Ga (space group Cmcm, No. 63) / DFT-r2SCAN / formation energy from the elements: 0.08 eV atom⁻¹
Se3TaTl (space group Pnma, No. 62) / r2SCAN+rVV10 / bulk modulus: 36 GPa
BrI3Pb3S (space group P2_1/m, No. 11) / r2SCAN+rVV10 / net magnetization: 0.00 μB per atom
O3Pr2 (space group R-3c, No. 167) / DFT-r2SCAN / V/N: 17.1 Å3/atom [measured: O3Pr2 (P321): volume 15.40 Å³/atom (diffraction)]
KO4OsRb2 (space group I4/mmm, No. 139) / DFT-r2SCAN / net magnetization: 0.00 μB per atom
CaMg2Sb2 (space group P-3m1) / r2SCAN+rVV10 / crystal density: 3.92 g cm⁻³ / E_hull (compound itself excluded from the hull): -102 meV atom⁻¹ / E_coh: 3.17 eV atom⁻¹ [measured: density 3.95 g/cm³ (Al2CaSi2 type, direct density measurement)]
FeInO4Zn (space group Imma, No. 74) / r2SCAN+U+rVV10 / calculated minimum direct band gap: 2.00 eV
AgAsSe2 (space group P2/c, No. 13) / DFT-r2SCAN / V/N: 28.9 Å3/atom [measured: AgAsSe2 (R-3m): volume 22.54 Å³/atom (diffraction)]